Calculated properties

Task: estimate the GGA-PBEsol result for rhombohedral ScCuO₂ (+1.5% (0001) biaxial strain).
Answer: theoretical band gap 2.2 eV
Experimentally, unstrained ScCuO2 (3-layer polytype, R-3m) has an optical gap of 3.88 eV (powder, UV-vis absorption spectra).

Task: estimate the r²SCAN result for In₃B₃N₄P₂ [P3m1] (using the Ga₃B₃N₄P₂ cell parameters).
Answer: theoretical band gap 0.0 eV

Task: estimate the HSE result for lanthanum arsenate [I4₁/amd] (-2% (001) biaxial strain).
Answer: theoretical band gap 6.1 eV

Task: estimate the BLYP result for In₄PAsSb₂ [I4̄2m].
Answer: theoretical band gap 0.0 eV

Q: What does HSE give for TlAlPo2 [I4/mcm]?
A: The theoretical band gap is 0.7 eV.

Q: What does HSE06+D3(BJ) give for C6H4FNO2 [P1] (at 2 GPa)?
A: The theoretical band gap is 4.0 eV.

Q: What does HSE06+D3 give for MgSn2ZnO4 [Imm2]?
A: The theoretical band gap is 2.3 eV.

Task: estimate the PBEsol+SOC result for Na2Ag2GeSn [P-6m2].
Answer: theoretical band gap 0.0 eV

Q: What does GGA-PBEsol give for an atomically thin sheet of ZIS?
A: The theoretical band gap is 0.0 eV.

Q: What does PBE0@PBE give for SnMg₂F₆ [P6̄2m]?
A: The theoretical band gap is 5.9 eV.

Q: What does HSE give for Ba₃Sc₂Cu₂O₅S₂ [I4/mmm] (-0.5% (110) biaxial strain)?
A: The theoretical band gap is 3.0 eV.
In experiments on unstrained Ba3Sc2Cu2O5S2 (I4/mmm), the band gap is 3.27 eV (powder, diffuse reflectance).

Q: What does HSE give for cubic perovskite TlMnCl3 [Pm-3m]?
A: The theoretical band gap is 5.0 eV.